We ran revTPSS on Mg7Si4O16H2 (C2, no. 5) and found that its atomic volume is 9.4 Å³/atom. In experiments on Mg7Si4O16H2 (Pmma), the volume is 9.28 Å³/atom (diffraction). When Fe2CoGa (F-43m) is calculated with vdW-DF-cx, the a-axis lattice constant is 5.653 Å.